Calculated properties

Within PBEsol, AlB$_{4}$N$_{5}$ (space group R3m, No. 160) (10 GPa) is found to have a volume of 6.5 Å³/atom.
Mg4RhPd2Au (space group R-3m) (-1% uniaxial strain along [0001]) was studied in PBEsol, where its volume equals 15.6 Å³/atom.
ReRh$_{2}$ (space group Cmcm, No. 63) ((010)-plane biaxial strain: -1%) was studied in SevenNet-0 (machine-learned potential), where its volume equals 14.3 Å³/atom.
ordered WS$_{0.5}$Se$_{1.5}$ (space group P$\bar{1}$, No. 2) was studied in r2SCAN+rVV10, where its volume equals 21.1 Å³/atom.
Within r2SCAN, Ba$_{2}$SrSnSe$_{3}$S (space group Pm, No. 6) is found to have a volume of 32.3 Å³/atom.
Within HSE06, ScMg$_{2}$ (space group Cmcm, No. 63) is found to have a volume of 23.1 Å³/atom.
SrP$_{3}$ (space group C2/m, No. 12) was studied in r2SCAN, where its volume equals 22.6 Å³/atom.
Within PET-OMat-S (machine-learned potential), ScAgGa (space group P-6m2) is found to have a volume of 18.8 Å³/atom.
Within PBEsol, ordered Ba$_{0.75}$Ca$_{0.25}$O (space group Cmmm, No. 65) is found to have a volume of 18.9 Å³/atom.
Within PBEsol, AuAg (space group Fd$\bar{3}$m, No. 227) is found to have a volume of 16.8 Å³/atom.
Within HSE06, NbAg$_{5}$ (space group P4/mmm, No. 123) is found to have a volume of 17.5 Å³/atom.
Within r2SCAN, PbSnSTe (space group P2$_{1}$/m, No. 11) is found to have a volume of 29.8 Å³/atom.
cesium rubidium lithium phosphide (Cs3RbLi2P2) (space group Pm) (uniaxial [100] strain of -3%) was studied in PBEsol, where its volume equals 32.7 Å³/atom.
Within vdW-DF2, HfTi$_{3}$Mo$_{2}$Pt$_{2}$ (space group I4mm, No. 107) is found to have a volume of 17.5 Å³/atom.
HfZrMoRh (space group P4mm, No. 99) (3 GPa) was studied in PET-OMat-S (machine-learned potential), where its volume equals 17.7 Å³/atom.
V3Ni2 (space group I4/mmm) (+1% uniaxial strain along [001]) was studied in PET-OMat-S (machine-learned potential), where its volume equals 12.2 Å³/atom.
Within r2SCAN, RhCu$_{2}$In (space group P4/mmm, No. 123) (under uniaxial strain of +1.2% in the [001] direction) is found to have a volume of 14.2 Å³/atom.
Within rev-vdW-DF2, HfNbSn (space group I4/mmm, No. 139) is found to have a volume of 21.2 Å³/atom.
Within optPBE-vdW, MgPtCuIn (space group F-43m) is found to have a volume of 16.9 Å³/atom.
Within rVV10, W$_{3}$MoS$_{3}$Se$_{5}$ (space group P3m1, No. 156) (1.5 GPa) is found to have a volume of 19.7 Å³/atom.
Within PBEsol, Mg$_{2}$ScWO$_{6}$ (space group C2/m, No. 12) is found to have a volume of 11.0 Å³/atom.
Ba$_{2}$SiS$_{4}$ (space group Ama2, No. 40) was studied in r2SCAN, where its volume equals 28.6 Å³/atom.
Nb (space group Fddd, No. 70) was studied in GFN1-xTB (tight binding) (remark: doubtful: it relaxed to a cell whose proportions differ from the given one's by over 8%), where its volume equals 19.7 Å³/atom. When Nb (Im-3m) is measured, the volume is 18.07 Å³/atom (diffraction).
Within r2SCAN, NiCuZnAl (space group Cmm2, No. 35) is found to have a volume of 12.2 Å³/atom.